Calculations on WMo2S6 (Cm, monoclinic) (uniaxially strained by -1.5% along [010]) with PBE+D3(BJ) yield a lattice constant a of 12.19 Å, a lattice constant b of 3.107 Å, a lattice constant c of 9.450 Å, a density of 6.134 g/cm³, a mean distance to the nearest neighbour of 2.394 Å and a shortest distance from Mo to its first shell of neighbours of 2.391 Å. With MS2, we obtain for D03 Mn3Ga (moments aligned ferromagnetically) a density of states within about 0.4 eV of the Fermi level of 0.489 states/eV per atom, a spin polarisation near the Fermi level of -86.36 % and a largest spin moment on one atom of 1.702 μB. Experiment gives Mn3Ga (I4/mmm) an ordered moment of 2 μB (powder, for Mn, neutron diffraction). With HSE06@PBE, we obtain for NaOH (sodium hydroxide) (Pbcm, orthorhombic) (+1.5% biaxial (010) strain at constant perpendicular cell length) a computed band gap of 5.1 eV. Calculations on RuCo3Ge2Si2 (Cm) (-3% biaxial strain in the (001) plane, other dimensions held) with DFT (PBE) yield a density of states within about 0.2 eV of the Fermi level of 0.561 states/eV per atom, an energy relative to the unstrained cell of 30.57 meV/atom and a mean in-plane stress, positive in tension of -13.54 GPa. With PBE0, we obtain for In4AlP2Sb3 (Imm2, orthorhombic) (-1% equibiaxial strain in (001)) a computed smallest direct gap of 1.197 eV. Calculations on Mg3CdF8 (Pm-3m, cubic) with DFT (PBE) yield a lowest optical phonon at the zone centre (negative if imaginary) of -172.6 cm⁻¹, a mean electronic relative permittivity of 2.277, a long-wavelength refractive index (mean over directions) of 1.509 and a birefringence (extraordinary less ordinary index) of 0.000. With PBE+D3(BJ), we obtain for BiSbSe3 (C2/m, monoclinic) a density of 7.078 g/cm³, a mean distance to the nearest neighbour of 2.710 Å, a lattice constant a of 14.57 Å, a lattice constant b of 3.993 Å, a lattice constant c of 9.176 Å and a β of the conventional cell of 93.75 °. Calculations on PdNi (R-3m, rhombohedral) (-1.5% strain along [11-20], no Poisson relaxation) with WC yield a computed band gap of 0.0 eV. Calculations on an ultrathin sheet of CaHgCl4 with HSE06@PBE yield a computed smallest direct gap of 3.921 eV. With DFT (PBE), we obtain for Fe2Pt2Co3 (I4/mmm, tetragonal) a density of states within about 0.2 eV of the Fermi level of 1.071 states/eV per atom, a spin polarisation near the Fermi level of -68.05 % and a largest spin moment on one atom of 2.762 μB. Calculations on CoCuAl6 (P-6m2, hexagonal) (at 2.5 GPa) with RPBE yield a computed band gap of 0.0 eV. Calculations on Na3SbO4 (sodium orthoantimonate) (P-43n, cubic) (+2% equibiaxial strain in (111)) with PW91 yield an electron effective mass of 0.44 m_e. Calculations on LuCoC2 (Amm2) with PET-OMat-S (machine-learned potential) yield a volume of 11 Å³/atom. With DFT (PBEsol), we obtain for PbSnO2Se (I4mm, tetragonal) (at 6 GPa) a computed band gap of 0.0 eV. Calculations on Ba2AlTaO6 (barium aluminum tantalate) (P4/mmm, tetragonal) with PBE0 yield a computed band gap of 2.9 eV. With SevenNet-l3i5 (machine-learned potential), we obtain for KLiH2O2 (Amm2, orthorhombic) a volume of 13 Å³/atom.